Simulation summary

Task: estimate the DFT-LDA result for Bi$_2$GeTe$_4$ (#166) (compare: mixture).
Answer: V$_{LDA}$ 30.51 Å³/atom and LDA formation energy -0.172 eV/atom
Experiment gives it a volume of 29.61 Å³/atom (diffraction) and a formation enthalpy of -149.8 kJ/mol (298 K, EMF).

Task: estimate the DFT-LDA result for LaNiIn (#189) (compare: structure).
Answer: V$_{LDA}$ 20.80 Å³/atom and LDA formation energy -0.492 eV/atom

Task: estimate the DFT-LDA result for LiAl(CO3)2 (R-3) (compare: mixture).
Answer: V$_{LDA}$ 8.26 Å³/atom and LDA formation energy -2.272 eV/atom

Q: What does DFT-LDA give for BaLa$_2$MgO$_5$ (#140) (compare: mixture)?
A: The V$_{LDA}$ is 14.64 Å³/atom and the LDA formation energy is -3.357 eV/atom.